Computed values

PBEsol run on ordered Hf1.5Zr0.5NbN3 in No. 187, neutral Hf vacancy (site 2 of 2), 48-atom cell, from the pure elements finished: defect formation energy = 3.66 eV
PET-MAD-S 1.6 (machine-learned potential) run on Rh3Cu in No. 187 (remark: without LO-TO splitting) finished: top zone-centre optical mode = 246 1/cm
SG4 run on Ba2In5Al3 in C222, Sn substituting for Al (5-fold site), 1 in 9 finished: density of states within about 0.4 eV of the Fermi energy = 0.334 states/eV per atom
HISS run on ZnCN2 in No. 122 finished: computed energy band gap = 5.51 eV [observed: band gap = 4.32 eV (indirect gap)]